- VSe2H, sheet, two layers, turned 180°, Se over Se: LDA computed band gap Eg 1.29 eV
- Cd2Zn2SSeTe2 (C2), superlattice, 1/1 stacking: Stillinger-Weber (force field) θD^el 254.8 K
- Cu2CrSbTe4 (R-3m), 2 + 2 superlattice: r²SCAN V/N 31.1 Å³ per atom
- AuCa2N (Cmcm): PET-OMAD-S (machine-learned potential) enthalpy of formation -0.84 eV atom⁻¹
- Pt2CoFe3 (P2/m): GGA-PBEsol total magnetic moment per atom 1.78 μB/atom
- NiRh3 (Pm-3m): GGA-PBEsol V/N 12.9 Å³ per atom
- PbFCl-type LaSeF (P4/nmm): HSE computed band gap Eg 1.96 eV; vs measured: band gap 2.2 eV
- strontium carbide (C2/m): rMS-RPBEl V/N 20.3 Å³ per atom; vs measured: SrC2 (I4/mmm): volume 19.09 Å³/atom (diffraction)
- Fe6SiGe (Pm-3), 1 + 1 superlattice: PET-OMat-S (machine-learned potential) enthalpy of formation -0.18 eV atom⁻¹
- Ni2Ru3Y (P6/mmm): GGA-PBEsol computed band gap Eg 0.00 eV
- AgPO2 (Pm): PBEsol0 computed band gap Eg 2.81 eV
- NbTaTi2 (Pmm2), superlattice, 1/1 stacking: r²SCAN average bond length from Ta to its 8 closest atoms 2.854 Å
- Ir5Co5W2 (Pmmm), superlattice, 1/1 stacking: OFR2 (remark: doubtful: it includes the strain energy of another functional's geometry) enthalpy of formation -0.08 eV atom⁻¹
- CoNiCuSn (Pm), 2 + 2 superlattice: GGA-PBEsol average bond length from Ni to its 12 closest atoms 2.616 Å, average bond length from Co to its 12 closest atoms 2.612 Å
- ZnPbSeTe, sheet, bilayer, one layer rotated by 180°, Se at the hollow site: HISS (remark: doubtful) VBM depth below vacuum 6.03 eV
- ZrSc2O (P63/mmc): LDA DOS within ~0.4 eV of EF 0.935 states/eV per atom
- GaHf2C (R-3m): PET-MAD-S 1.6 (machine-learned potential) V/N 16.2 Å³ per atom
- HfMn2Co2Zn (P-4m2), 2 + 2 superlattice: PBEsol+SOC DOS within ~0.4 eV of EF 1.118 states/eV per atom, max. atomic spin moment ms 1.124 μ_B, largest magnitude of the atomic orbital moment μL 0.060 μ_B
- GaIn3Pd2 (Pn-3m): PET-MAD-S 1.6 (machine-learned potential) GH 16.94 GPa, Hill-averaged Young's modulus 47.80 GPa, elastic constant C11 113.3 GPa, elastic constant C12 77.02 GPa, elastic constant C44 16.20 GPa, Γ-point frequency of the computational cell's topmost phonon branch 190.6 cm^-1
- MoTeSeF (P2/m), 1 + 1 superlattice: HSE computed band gap Eg 0.00 eV
- CdCrHf2 (P4/mmm): LDA computed band gap Eg 0.00 eV
- Ni2Pt4CoMnFe4 (P4mm), superlattice, 2/2 stacking: GGA-PBEsol total magnetic moment per atom 1.60 μB/atom
- Cu2Zr2SiGeP2 (P21/m), superlattice, 2/2 stacking: r²SCAN enthalpy of formation -0.77 eV atom⁻¹
- CdSSe2 (C2/m): LDA enthalpy of formation -0.16 eV atom⁻¹